As3In7P4 (R3m) / r2SCAN / mean electron mass 0.04 m_e
CuPt2Ti (I4/mmm) / HSE06 / elastic constant C13 183.5 GPa / elastic constant C33 317.5 GPa / elastic constant C44 120.7 GPa / Poisson's ratio (Hill average) 0.310 / longitudinal speed of sound in a polycrystal 4.931 km/s / transverse speed of sound in a polycrystal 2.585 km/s
ordered Cd0.6Zn0.4S0.2Te0.8 (R3m) / Stillinger-Weber (force field) / elastic constant C44 20.55 GPa / Poisson's ratio (Hill average) 0.303 / longitudinal speed of sound in a polycrystal 3.773 km/s / transverse speed of sound in a polycrystal 2.006 km/s / elastic Debye temperature 215.4 K
HfSi (Cmcm) / LDA / volume 16 Å³/atom; vs observed: HfSi (Pnma): volume = 16.97 Å³/atom (diffraction)
Ga2N2NbTi3 (P3m1) / LDA (remark: doubtful: it includes the strain energy of another functional's geometry) / energy of formation -1.3 eV/atom
Pd4S (P-421c), +3.6% uniaxial strain along [100] / r²SCAN+SOC / density of states within about 0.2 eV of the Fermi level 0.532 states/eV per atom / energy relative to the unstrained cell 7.648 meV/atom / uniaxial stress, positive in tension 4.594 GPa
InN2Ti4Zn (P-6m2) / LAK / density of states within about 0.2 eV of the Fermi level 0.448 states/eV per atom
Cu2GeMgTe4 (I-4) / HSE06 / volume 29 Å³/atom